TiO2-II (001) surface, d_slab = 9.8 Å by revPBE (remark: doubtful: it includes the strain energy of another functional's geometry) → surface energy per unit area 0.75 J/m2; vs lab value: TiO2 (rutile, P42/mnm): mean surface energy 2.2 J/m² (calorimetry)
AgSn2 [Fm-3m, #225], neutral tin self-interstitial (Sn_i), cell size N_atoms = 24 by DFT-PBE → largest displacement of a host atom 3.378 angstrom
NaYbS2 [R-3m], (11-20) surface, 7.8 Å film by LAK (remark: doubtful: it includes the strain energy of another functional's geometry) → surface energy per unit area 0.92 J/m2
MoGeSi [I4mm], (110) surface, 11.5 Å film by DFT-PBEsol → WF 4.27 eV
ordered Mg2Ge0.5Si0.5O4 [P3m1, #156], neutral oxygen vacancy (VO) (site 4 of 4), cell size N_atoms = 28 by HSE06@PBE → calculated width of the largest electronic gap close to E_F 4.092 eV, calculated gap between the highest occupied and lowest unoccupied levels 4.092 eV
L11 NiCu (10-10) surface, d_slab = 5.7 Å by optB88-vdW → DOS within ~0.2 eV of E_F 1.325 states/eV per atom
D023 TiAl3 (100) surface, d_slab = 9.7 Å by DFT (r2SCAN) → calculated band gap 0.00 eV; vs lab value: bulk TiAl3 (phase not stated): band gap 0 eV (metallic, no gap)
zinc-blende CdTe (110) surface [F-43m, #216], d_slab = 11.7 Å by MS2 → VBM depth below vacuum 5.42 eV; vs lab value: ionisation energy 5.78 eV ((110) face)
CdSnP2 (11-20) surface [R3m, #160], d_slab = 8.3 Å by DFT-PBEsol → mean NN distance 2.478 angstrom, vertical distance between the film's topmost and bottommost nuclei 7.207 angstrom, minimum interatomic distance 2.411 angstrom
NiO, (001)-oriented slab, thickness ~8 Å, Zn replacing the outermost Ni atoms by WC → WF 3.94 eV
NiRu (110) surface [P4/mmm, #123], d_slab = 5.4 Å by r2SCAN+rVV10 (remark: doubtful: it includes the strain energy of another functional's geometry) → surface energy per unit area 3.13 J/m2
ordered Ge0.5SiSn0.5C [P3m1, #156], nitrogen dopant on a carbon site (NC) (next to 1 Si), 25% N doping by DFT (LDA) (remark: doubtful) → DOS within ~0.4 eV of E_F 0.143 states/eV per atom
AuInSe2, neutral Au vacancy in a sheet, 36-atom cell by DFT-PBE → thickness t measured between outermost atomic centres 3.768 angstrom, average outward relaxation of the first-neighbor shell around the defect -0.258 angstrom, largest displacement of a host atom 0.259 angstrom
ordered Zn0.5Cd0.5SiBi2 [I-4, #82] by DFT-PBEsol → DOS within ~0.4 eV of E_F 0.112 states/eV per atom, ΔH_mix relative to CdSiBi2 (I-42d) and ZnSiBi2 (I-42d) 5.145 meV/atom
wurtzite MgO [P63mc], (11-20) surface, 8.3 Å film by DFT-PBEsol → mean NN distance 1.934 angstrom, vertical distance between the film's topmost and bottommost nuclei 6.563 angstrom, minimum interatomic distance 1.903 angstrom
Bi3SbS3Te3 (010) surface [Cm, #8], d_slab = 4.2 Å by DFT-PBE → calculated lowest direct band-gap energy E_dir 1.745 eV